| compound | symmetry | case | functional | remark | result |
|---|---|---|---|---|---|
| monoclinic Zr16Pb15TeO48 | #8 | (001) surface plane | r2SCAN | perhaps lowered by a distortion | surface energy 0.84 J/m² |
| orthorhombic Y20RbGe18Te2 | #65 | - | r2SCAN | - | mean surface energy of the equilibrium shape 0.35 J/m²; share of the equilibrium shape on its main form of face 75 %; flatness of the equilibrium shape 5.33; elongation of the equilibrium shape 1.18; sphericity of the equilibrium shape 0.57; formation energy of a 5 nm particle -0.897 eV per atom |
| orthorhombic Au4Pt23Mg7 | #65 | - | r2SCAN | - | volume 15.5 Å³ per atom |
| hexagonal ZnNb4C3 | #194 | - | r2SCAN | - | bulk modulus 219 GPa |
| tetragonal NbCu2CsSe2S2 | #81 | - | r2SCAN+rVV10 | - | mean surface energy of the equilibrium shape 0.27 J/m²; share of the equilibrium shape on its main form of face 73 %; flatness of the equilibrium shape 1; elongation of the equilibrium shape 2.32; sphericity of the equilibrium shape 0.81; formation energy of a 5 nm particle -0.841 eV per atom |
| orthorhombic AlOsSb | #64 | - | r2SCAN+rVV10 | - | energy of formation -0.01 eV per atom |
| epsilon1-Cu3Ge | Pmmn | - | OFR2 | - | computed band gap 0.00 eV |
| monoclinic VCuCaO4F | #15 | - | HSE06 | - | computed least direct gap 4.04 eV |
| monoclinic CaSrBaLi4Si2N6 | #5 | - | an estimate of Ce³⁺'s light (PBEsol ΔSCF and a learned potential's force constants, scaled to measurement) | - | estimated energy of Ce³⁺'s 5d-4f emission 2.02 eV |
| monoclinic MoW2Fe2O12 | #15 | - | r2SCAN+U | - | capacity on filling it with Li 35 mAh/g |
| PdAg15 | P-6m2 | - | r2SCAN+rVV10 | - | density 10.65 g/cm³; energy above competing phases 5 meV/atom; cohesive energy 3.26 eV/atom; states at Fermi level 0.27 per eV per atom |
| Sr2ScRuO6 | P21/c | element: O, face: (1 1 2) | r2SCAN | - | energy of a vacancy of O in a face 2.92 eV |